Computed values

| formula | space group | case | experiment | theory | remark | result |
|---|---|---|---|---|---|---|
| cubic RbPbRhF6 | F-43m | at a pressure of 4 GPa | - | r²SCAN | doubtful | hole mass (harmonic mean over directions) 5.022 m_e |
| orthorhombic GeTe | - | at a pressure of 1 GPa | - | rev-vdW-DF2 | - | median energy of the optical transitions 1.184 eV |
| trigonal Ge3Cl2Br4 | P-3m1 | - | - | r²SCAN+rVV10 | - | mean electron effective mass 0.45 m_e |
| trigonal KNiGaF6 | P312 | - | - | LAK | - | largest spin moment on one atom 1.775 μB |
| monoclinic S2I | C2/m | - | - | GW (G0W0 from r²SCAN) | - | calculated band gap 1.6 eV |
| hexagonal NaAuSe | P6_3/mmc | - | - | r²SCAN | - | elastic constant C11 93.53 GPa; elastic constant C12 98.71 GPa; elastic constant C13 14.25 GPa; elastic constant C33 33.80 GPa; elastic constant C44 7.49 GPa |
| monoclinic K2CeAg2S4 | C2/m | under uniaxial strain of -4.5% in the [001] direction | - | mBEEF | - | calculated band gap 0.5 eV |
| tetragonal FeCo2Ga3 | P4/mmm | - | - | SevenNet-0 (machine-learned potential) | - | bulk modulus 147 GPa |
| tetragonal Yb4Bi2O | I4/mmm | - | - | vdW-DF2 | - | volume 28 Å³/atom |
| tetragonal RuCu3Co5 | I-4m2 | - | - | PET-OMat-S (machine-learned potential) | - | lowest optical phonon at the zone centre (negative if imaginary) 65.11 cm⁻¹ |
| Fe2Pd3Ni3 | Pmmm | - | - | GGA-PBEsol | - | bulk modulus 209 GPa |
| trigonal WMo2S2Se2Te2 | P3m1 | (0001) plane strained biaxially by -2% | - | PBE0 | - | calculated band gap 0.7 eV |
| MgTiF6 | P-31c | -1.5% uniaxial strain along [0001] | - | HSE | - | volume 12 Å³/atom |
| rhombohedral GaAl3BP5 | R3m | +1% biaxial strain in (10-10), no Poisson relaxation | - | r²SCAN | - | mean electron effective mass 0.20 m_e |
| tetragonal CsK2RhO2 | I4/mmm | - | - | PET-OMat-S+D3(BJ) (machine-learned potential) | - | volume 23 Å³/atom |
| monoclinic MgRh6Ni | C2/m | - | - | DFT-LDA | - | net magnetic moment 0.0 μB/atom |
| monoclinic Zr4FeNiBi2 | Pm | - | - | HSE | - | volume 21 Å³/atom |
| monoclinic GdY3Al4O12 | Pm | at the lattice parameters of GdY3Sc4O12 | - | HISS | - | hole mass (harmonic mean over directions) 1.074 m_e; largest spin moment on one atom 6.953 μB |
| tetragonal RhNi3Cu4 | I4/mmm | at a pressure of 15 GPa | - | PBEsol+DMFT | - | largest lasting moment of a d shell in the paramagnet 0.309 μB; largest instantaneous moment of a d shell 1.125 μB; mass enhancement of the quasiparticles 1.720 |
| rhombohedral VHfNbS6 | R3 | - | - | optB88-vdW | - | density of states within about 0.2 eV of the Fermi level 0.522 states/eV per atom; spin polarisation near the Fermi level 53.04 %; largest spin moment on one atom 1.268 μB |
| Sr4Al2Ge2BiAs | Pm | - | - | HSE | - | density of states within about 0.2 eV of the Fermi level 0.162 states/eV per atom |
| rhombohedral Ca3CdO4 | R-3m | - | - | SevenNet-0 (machine-learned potential) | - | shear modulus (Hill average) 57.36 GPa; Young's modulus (Hill average) 146.6 GPa; elastic constant C11 195.4 GPa; elastic constant C12 73.00 GPa; elastic constant C13 66.39 GPa; elastic constant C33 188.6 GPa |
| rhombohedral Sc2Rh4ZnAl | R-3m | at the lattice parameters of Sc2Rh4ZnSn | - | DFT-LDA | - | density of states within about 0.2 eV of the Fermi level 0.343 states/eV per atom |
| tetragonal TiRu8 | I4/mmm | - | - | r²SCAN | - | density 11.39 g/cm³; mean distance to the nearest neighbour 2.638 Å; lattice constant a 8.110 Å; lattice constant c 3.796 Å; mean distance from the Ti site to its 12 nearest neighbours 2.736 Å |
| tetragonal InO | P4_12_12 | - | - | r²SCAN | - | calculated band gap 2.8 eV |
| orthorhombic RbZnAuTe2 | Cmme | (010) plane strained biaxially by +2.4% | - | HSE | - | lattice constant a 6.754 Å; lattice constant b 14.28 Å; lattice constant c 7.338 Å; density 5.660 g/cm³; mean distance to the nearest neighbour 2.896 Å; shortest distance from Au to its first shell of neighbours 2.599 Å |
| K2CuCoH6 | P-3m1 | - | - | GGA-PBEsol | - | lowest optical phonon at the zone centre (negative if imaginary) 78.91 cm⁻¹ |
| orthorhombic Y2Ga4AlInN8 | Amm2 | - | - | TASK | - | hole mass (harmonic mean over directions) 2.175 m_e |
| tetragonal MnPt4Ni5 | P4/m | - | - | WC | - | calculated band gap 0.0 eV |
| trigonal NbZr2SiC4 | P3m1 | at the lattice parameters of NbTi2SiC4 | - | DFT-LDA | - | density of states within about 0.2 eV of the Fermi level 0.325 states/eV per atom |
| tetragonal CSe2 | P4_2/mnm | at a pressure of 0.5 GPa | - | rVV10 | - | bulk modulus 11 GPa |
| wolframite-type MgWO4 | - | under uniaxial strain of -1% in the [010] direction | unstrained MgWO4 (P2/c): volume 11.00 Å³/atom (diffraction) | PET-OMAD-S+D3(BJ) (machine-learned potential) | - | volume 11 Å³/atom |